Fe3NiB2 [Fmm2] by DFT-r2SCAN => site magnetic moment (max.) 2.56 μB, magnetization 1.60 T, absolute value of the spin polarization at EF 43 %, lowest energy among non-FM spin configurations, referenced to FM 121 meV per magnetic atom
Ti3Pt3ZnSb2 [P3m1], compare: mixture by PBEsol against the same mixture => PBEsol energy relative to the mixture of competing phases 45 meV atom⁻¹
Co2FeCl7 [C2/m] by r2SCAN+U => cell volume per atom 23 Å^3/atom
BeMnO3 [Fddd] by r2SCAN+U => lowest energy among non-FM spin configurations, referenced to FM -17.6 meV per magnetic atom
strontium iron tungstate (Sr2FeWO6) [P1] by r2SCAN+U => cell volume per atom 13 Å^3/atom [experiment: Sr2FeWO6 (P21/c): volume = 12.57 Å³/atom (diffraction)]
KMn4As3 [P4/mmm] by DFT-HSE06 => computed direct band gap 1.22 eV
cesium hexabromopalladate (Cs2PdBr6) [P-3m1] by HSEsol => computed direct band gap 1.92 eV, calculated density 4.53 g/cc, E_compound − E_competing phases 46 meV atom⁻¹
Gd3Ga2 [P4/mbm] by DFT-r2SCAN => shear modulus 24.8 GPa, Young's modulus of elasticity 66 GPa
Zr14Nb2Fe3 [P6/mmm] by DFT-r2SCAN => calculated density 6.90 g/cc, E_compound − E_competing phases 25 meV atom⁻¹, cohesion energy 5.63 eV atom⁻¹, DOS at EF 0.95 per eV per atom
LaNdFe2O6 [Pmc2_1] by r2SCAN+U => cell volume per atom 12 Å^3/atom
delta-potassium hexafluoroaluminate by DFT-HSE06 => net spin moment 0.0 Bohr magnetons per atom
YBeBN [P4/nmm] by DFT-PBE => cell volume per atom 11 Å^3/atom
beta-SbO2 [C2/c] by DFT-r2SCAN => formation energy -1.5 eV atom⁻¹ [experiment: Sb2O4 (phase not stated): formation enthalpy = -907.5 kJ/mol, or -1.568 eV/atom (298 K)]
Rb2LuF5 [Cmcm], spin polarisation off by DFT-PBE => computed direct band gap 5.90 eV
TaFe3 [P3m1] by DFT-r2SCAN => calculated density 10.98 g/cc, E_compound − E_competing phases 12 meV atom⁻¹, cohesion energy 5.54 eV atom⁻¹, DOS at EF 0.77 per eV per atom
MgMn2Ni4Al [P4/mmm] by DFT-r2SCAN (remark: the magnetic order is undecided) => site magnetic moment (max.) 3.73 μB, magnetization 0.00 T, absolute value of the spin polarization at EF 0.0 %, lowest energy among non-FM spin configurations, referenced to FM -1 meV per magnetic atom
MgZr3Os2 [P4/mmm] by DFT-r2SCAN => cell volume per atom 19 Å^3/atom
I-Cu2MoS4 [I-42m] by DFT-HSE06 => computed direct band gap 2.25 eV
CuFeCl6 [P2/c] by r2SCAN+rVV10 => calculated density 3.08 g/cc, E_compound − E_competing phases 31 meV atom⁻¹, cohesion energy 2.99 eV atom⁻¹
PmMg14SnBi9 [P-1], compare: mixture by DFT (LDA) (remark: 4f levels left out) => V_LDA 29.61 Å^3/atom, LDA-calculated formation enthalpy ΔHf at 0 K -0.257 eV atom⁻¹
vacancy-ordered double perovskite rubidium hexachlorozirconate [Fm-3m] by DFT-PBE => cell volume per atom 32 Å^3/atom [experiment: volume = 29.29 Å³/atom (diffraction)]
SrCd2 [P6_3/mmc] by DFT-r2SCAN => cell volume per atom 27 Å^3/atom [experiment: SrCd2 (Imma): volume = 28.46 Å³/atom (diffraction)]
RbBiIn2O6 [P6_3/m] by DFT-r2SCAN => net spin moment 0.0 Bohr magnetons per atom
Cu2S [P4212] by r2SCAN+rVV10 => computed smallest direct bandgap minus fundamental bandgap of an isolated layer 0.00 eV, depth of the highest occupied state below the vacuum level in an isolated layer 5.48 eV, vacuum level difference across the freestanding monolayer 0.00 eV, computed band gap increase from bulk to freestanding monolayer 0.09 eV, total magnetic moment per area of an isolated single layer 0 μB per nm²